Simulation summary

Task: estimate the PBE result for CsTi2Cl7 (P2/c, no. 13).
Answer: largest atomic moment 0.73 μB, magnetisation 0.00 T and lead of parallel spins over the best other order -4 meV per magnetic atom

Q: What does r2SCAN give for olivine-type Fe2SiSe4?
A: The magnetic moment is 0.00 μB/atom.

Task: estimate the r2SCAN+U+rVV10 result for KMn2O3(OH) (P-1, no. 2).
Answer: density 4.04 g/cm³ and energy above competing phases 40 meV/atom

Task: estimate the r2SCAN+U+rVV10 result for Mn2(PO4)(OH)·5H2O (P1).
Answer: density 2.52 g/cm³ and energy above competing phases 60 meV/atom

Task: estimate the r2SCAN result for Na2Rh2GaAs (P4mm, no. 99).
Answer: density 5.63 g/cm³, cohesive energy 3.70 eV/atom and states at Fermi level 0.183 per eV per atom

Q: What does r2SCAN give for Na2H(BH4) (Pmc21, no. 26)?
A: The volume is 11.5 Å³/atom.

Task: estimate the r2SCAN+rVV10 result for chalcopyrite CuAlTe2.
Answer: volume 27.0 Å³/atom

Task: estimate the r2SCAN+rVV10 result for RbCdI3·H2O (Cc, no. 9).
Answer: formation energy -1.09 eV/atom

Q: What does PBE give for AgRuF8 (C2)?
A: The largest atomic moment is 1.44 μB, the magnetisation is 0.00 T and the lead of parallel spins over the best other order is -2 meV per magnetic atom.

Task: estimate the r2SCANh result for Si2SeS3 (P2221, no. 17).
Answer: formation energy -0.69 eV/atom

Q: What does PBE give for TmMg3 (P63/mmc, no. 194)?
A: The volume is 24.8 Å³/atom.

Q: What does r2SCAN+U give for MnFe2TiO6 (R3)?
A: The lead of parallel spins over the best other order is -165 meV per magnetic atom.

Q: What does PBE give for Ca3UN4 (I4/mmm, no. 139)?
A: The formation energy is -1.27 eV/atom.

Q: What does r2SCAN give for BiHgF6 (Fm-3m, no. 225)?
A: The magnetic moment is 0.00 μB/atom.

Q: What does r2SCAN give for Li3Cu2SbO6 (C2/m)?
A: The calculated least direct gap is 1.55 eV.

Q: What does r2SCAN give for Lu3Ni2CuAl3 (P-62m, no. 189)?
A: The density is 8.42 g/cm³, the energy above competing phases is 19 meV/atom, the cohesive energy is 4.68 eV/atom and the states at Fermi level is 0.60 per eV per atom.

Q: What does r2SCAN+rVV10 give for K3OsN3 (C2/m)?
A: The volume is 18.8 Å³/atom.

Task: estimate the HSE06 result for Rb2AgTaS4 (Fddd, no. 70).
Answer: volume 31.2 Å³/atom
As measured, Rb2AgTaS4 (Fddd) has a volume of 29.64 Å³/atom (diffraction).

Q: What does r2SCAN+rVV10 give for Cd2HfF8 (I-42m, no. 121)?
A: The shear modulus is 30 GPa and the Young's modulus is 84 GPa.

Q: What does r2SCAN give for Ba3Bi2O6 (I4/mmm, no. 139)?
A: The density is 7.23 g/cm³, the energy above competing phases is 42 meV/atom and the cohesive energy is 4.70 eV/atom.

Task: estimate the vdW-DF3-opt2 result for SrGa2S4 (I-4, no. 82).
Answer: magnetic moment 0.00 μB/atom

Task: estimate the r2SCAN result for LaB2 (P6/mmm, no. 191).
Answer: magnetic moment 0.00 μB/atom

Task: estimate the r2SCAN+rVV10 result for Tl4MgI6 (Im-3m, no. 229).
Answer: magnetic moment 0.00 μB/atom

Task: estimate the r2SCAN result for K2MgSi2O6 (I-42m, no. 121).
Answer: calculated least direct gap 3.99 eV